Simulation summary

tetragonal AlP$_2$Sc (I$\bar{4}$2d, #122) by r²SCANh -> calculated E$_{gap}$ 2.2 eV
CsAuClF2 (C2/m) by HSE06 -> calculated E$_{gap}$ 2.8 eV
monoclinic Os$_2$SiZr$_2$ (C2/c, #15) by PBE -> calculated E$_{gap}$ 0.0 eV
tetragonal O$_5$Pb$_2$W (P4mm, #99) by HSE06 -> calculated E$_{gap}$ 3.9 eV; vs experimental value: O5Pb2W (C2/m): band gap = 3.9 eV (powder, UV/Vis reflectance absorption edge)